Calculated properties

When L12 HfPt3 (Pm-3m) (-2.25% biaxial strain in the (001) plane) is calculated with GGA-PBEsol, the mean atomic volume is 15.5 Å3/atom. In the lab, unstrained HfPt3 (P63/mmc) shows a volume of 15.83 Å³/atom (diffraction).